First-principles data

Q: What does DFT-HSE06 give for Mg2SiS4 (Fd-3m)?
A: The calculated band gap is 2.23 eV.

Experiment gives Lu3InN (Pm-3m) a volume of 20.39 Å³/atom (diffraction).
Task: estimate the r2SCAN+rVV10 result for antiperovskite Lu3InN (Pm-3m).
Answer: volume 19.9 Å³ per atom

Q: What does DFT-r2SCAN give for Tb2Ni2Cd3 (Cmmm)?
A: The formation energy is -0.36 eV per atom.

Task: estimate the HSE06, with the vacuum from r2SCAN+rVV10 result for a (0001)-oriented surface of trigonal NaPbIO6 (P312).
Answer: ionisation energy by HSE06 7.58 eV and electron affinity by HSE06 at the most stable face 4.37 eV

Q: What does DFT-r2SCAN give for trigonal RbScMo2O8 (P-3m1)?
A: The magnetic moment is 0.00 μB per atom.

Q: What does DFT-r2SCAN give for rhombohedral BaPd3 (R-3m)?
A: The formation energy is -0.51 eV per atom.

Task: estimate the DFT-r2SCAN result for Si: silicon with 1 B added and 2 Si removed, structure 189a96.
Answer: energy from the start -3.45 eV

Task: estimate the DFT-r2SCAN result for tetragonal CeAl4C4 (I4/m).
Answer: density 4.44 g/cm³, energy above competing phases 19 meV/atom and cohesive energy 5.72 eV/atom